Simulation summary

Within LDA, RbFeCl3 (P6_3/mmc, #194) (+2% (0001) biaxial strain) is found to have a net magnetic moment μ of 0.80 Bohr magnetons per atom. C54 titanium disilicide (Fddd, #70) (uniaxial [100] strain of -2.4%) was studied in LDA, where its longest Si–X distance (X = first-shell neighbor) equals 2.742 angstrom and its ⟨ε_⊥⟩ equals 0.368 %. Ge2Sb2Se5 (Cm, #8) was studied in PBEsol, where its heat of formation equals -0.22 eV atom⁻¹. Within LDA, Nb2O5 (diniobium pentoxide) (I4/mmm, #139) is found to have a theoretical minimum direct band gap of 0.988 eV. In the lab, Nb2O5 (orthorhombic, Pbam) shows a band gap of 3.5 eV. Within PET-OMat-S (machine-learned potential), In7P4As3 (R3m) is found to have a frequency of the lowest Γ-point optical mode (negative values denote imaginary frequencies) of 27.25 cm-1. Within PBEsol, an ultrathin sheet of NbW2S6 (ε_xx = +2.4%, other strain components zero, x ∥ shortest lattice vector) is found to have a workfunction of 5.80 eV. Ba2AlTaO6 (barium aluminum tantalate) (P4/mmm, #123) (using the Sr2AlTaO6 cell parameters) was studied in r2SCAN, where its theoretical energy gap equals 1.21 eV. NiCu2Al (Cmmm, #65) was studied in PBE, where its heat of formation equals -0.17 eV atom⁻¹. Within PET-OMat-S (machine-learned potential), Fe2RuPd2Ni3 (Pmm2) (+1.5% biaxial strain in the (010) plane) is found to have a cell volume per atom of 12.9 Å3/atom. Within r2SCAN, Ta (elemental tantalum) (Im-3m, #229) (pressure: 20 GPa) is found to have a DOS near E_F (about ±0.2 eV) of 1.149 states/eV per atom, a Fermi-surface average of v_F of 6.855 10⁵ m/s, a direction-averaged Drude plasma frequency of 9.765 eV and a ρ × λ (directional average) of 3.957 10⁻¹⁶ Ω m². In the lab, Ta (Im-3m) at ambient pressure shows a plasma energy of 7.2 eV (295 K, Drude fit). Within PET-OMat-S (machine-learned potential), Cu2GaAl3 (Pmmm, #47) is found to have a bulk modulus of 82 GPa. Within PBEsol, wurtzite GaAs (P63mc) (-2.4% biaxial strain in the (0001) plane) is found to have a theoretical minimum direct band gap of 0.233 eV. Experimentally, unstrained GaAs (zincblende, F-43m) has a band gap of 1.42 eV (297 K, earlier measurement quoted from literature).